Simulation summary

AlSi₅Sr₄Zn₂ [#187] by DFT-r2SCAN → a-axis length 4.218 Å, cell length c 18.66 Å
CsI₃Zn [#12] by DFT-PBEsol → a-axis length 12.79 Å, b 10.74 Å, cell length c 6.178 Å, density 4.531 g/cc, mean nearest-neighbour (NN) spacing 2.841 Å, ∠(a, c) of the conventional cell 92.22 °
AlN₃Ti₂V₂ [#194], S_N center (next to 6 Ti), dopant: S, 5.56% by DFT-r2SCAN → a-axis length 2.964 Å, cell length c 22.94 Å, average distance from the impurity site to the 6 nearest atoms 2.330 Å, volume change per atom 2.401 %
IrO₆Sc₃ [#148] by DFT-r2SCAN → a-axis length 8.851 Å, cell length c 10.37 Å
AgCl [#160], S_Cl center (site 2 of 3), site fraction 1/12 by DFT-r2SCAN → a-axis length 4.186 Å, cell length c 31.25 Å, average distance from the impurity site to the 4 nearest atoms 2.389 Å, volume change per atom -1.800 %
O₄SiZn₂-V, Ga_Zn center (site 2 of 3), site fraction 1/8 by DFT-r2SCAN → a-axis length 5.747 Å, b 11.55 Å, cell length c 8.493 Å, average distance from the impurity site to the 6 nearest atoms 2.088 Å, volume change per atom 1.929 %
GdOSn [#129] by DFT-PBEsol → a-axis length 3.936 Å, cell length c 7.846 Å
CaV2O5 [Pmmn], Sb substituting for Ca, 1 in 4 by DFT-PBEsol → a-axis length 3.575 Å, b 11.27 Å, cell length c 4.857 Å, average distance from the impurity site to the 8 nearest atoms 2.442 Å, volume change per atom -0.014 %
1T-PtSe₂, B_Pt center, site fraction 1/9 by rVV10 → a-axis length 3.768 Å, cell length c 5.218 Å, average distance from the impurity site to the 6 nearest atoms 2.400 Å, volume change per atom -1.940 %
Ag2CuSnSe4 [I-4], Au substituting for Cu, 1 in 4 by DFT-r2SCAN → a-axis length 5.967 Å, cell length c 11.62 Å, average distance from the impurity site to the 4 nearest atoms 2.560 Å, volume change per atom 1.494 %
MgVGaO4 [Imma] by DFT-r2SCAN (remark: doubtful: the cell's symmetry or starting geometry may have kept it from a lower structure) → a-axis length 5.808 Å, b 5.872 Å, cell length c 8.397 Å
C₂GeNb₄Sb [#187] by DFT-r2SCAN → a-axis length 3.320 Å, cell length c 12.70 Å
AsKS₃ [#4] by DFT-r2SCAN → a-axis length 4.629 Å, b 7.671 Å, cell length c 7.745 Å
Ge₂La₂NSc₂ [#139] by DFT-r2SCAN → a-axis length 4.401 Å, cell length c 16.01 Å, density 5.644 g/cc, mean nearest-neighbour (NN) spacing 2.555 Å, smallest interatomic separation 2.201 Å
Fe3Co2Pt4Ni [Pmm2], Au substituting for Pt (next to 8 Fe, 1 Ni and 3 Pt), 1 in 16 by DFT-PBEsol → a-axis length 2.648 Å, b 3.671 Å, cell length c 13.17 Å, average distance from the impurity site to the 12 nearest atoms 2.663 Å, volume change per atom 0.327 %
I₃NbO [#5], Zr_Nb center, site fraction 1/6 by r2SCAN+rVV10 → a-axis length 14.69 Å, b 3.868 Å, cell length c 12.74 Å, average distance from the impurity site to the 2 nearest atoms 2.031 Å, volume change per atom 0.407 %
L12 Ni₃Sn by DFT-r2SCAN → a-axis length 3.691 Å [expt.: a = 3.735 Å (diffraction)]
Ba2ZrCrO6 [Fm-3m], Mo substituting for Cr, 1 in 4 by DFT-r2SCAN → a-axis length 8.166 Å, average distance from the impurity site to the 6 nearest atoms 1.920 Å, volume change per atom 2.395 %
Ag₂AlInLa [#123] by DFT-r2SCAN → a-axis length 4.613 Å, cell length c 10.85 Å, density 7.140 g/cc, mean nearest-neighbour (NN) spacing 2.815 Å, mean nearest-neighbour (NN) distance of aluminum for a coordination number of 5 2.616 Å
AlS [#225] by DFT-r2SCAN → a-axis length 5.151 Å, density 2.869 g/cc, mean nearest-neighbour (NN) spacing 2.576 Å, mean nearest-neighbour (NN) distance of sulfur for a coordination number of 6 2.576 Å
Co₅Rh₃Ru₂ [#156], Fe_Co center (site 5 of 5), dopant: Fe, 20% by DFT-r2SCAN → a-axis length 2.643 Å, cell length c 20.80 Å, average distance from the impurity site to the 12 nearest atoms 2.636 Å, volume change per atom 0.964 %
LiNbO3-type NiO₃Ti by DFT-r2SCAN (remark: not the ground state) → a-axis length 5.006 Å, cell length c 13.81 Å [expt.: NiO3Ti (R3c): a = 5.039, c = 13.84 Å (film, high-resolution X-ray diffraction)]
CCsFO₃Sr [#38], Lu_Sr center, site fraction 1/4 by DFT-r2SCAN → a-axis length 5.056 Å, b 5.290 Å, cell length c 9.143 Å, average distance from the impurity site to the 8 nearest atoms 2.398 Å, volume change per atom -1.067 %
ordered SrPd₂P₀.₅Sb₁.₅ [#115], Cd_Sb center (4-fold site), site fraction 1/12 by DFT-r2SCAN → a-axis length 4.607 Å, cell length c 10.46 Å, average distance from the impurity site to the 4 nearest atoms 2.614 Å, volume change per atom -0.280 %